compound & space group & experiment & theory & average volume per atom [Å3/atom] \\
\hline
Cs2AuO2I & Cmcm & - & r2SCAN & 38.5 \\
RbCdAuS2 & Pcca & volume = 27.03 Å³/atom (diffraction) & r²SCAN+rVV10 & 26.6 \\
Na3Sr2TaO6 & C2/m & - & HSE06 & 14.3 \\
LiBi3O4I2 & Amm2 & - & r²SCAN+D4 & 20.7 \\
KNaWO2F4 & P4/nmm & - & r2SCAN & 16.4 \\
Cs4FeS2I2 & C2/m & - & r²SCAN+rVV10 & 42.2 \\
Tl2PbZrS4 & C2/c & volume = 25.31 Å³/atom (296 K, diffraction) & PBE & 26.4 \\
YIr3Ga2 & P6/mmm & - & r2SCAN & 17.0 \\
CaBi2Se4 & R-3m & - & rev-vdW-DF2 & 28.3 \\
Cr2SnO6 & P4_2/mnm & - & r2SCAN & 10.3 \\
BaTiSe3 & P6_3mc & - & r2SCAN & 26.5 \\
MgZn2S3 & Imm2 & - & r2SCAN & 20.6 \\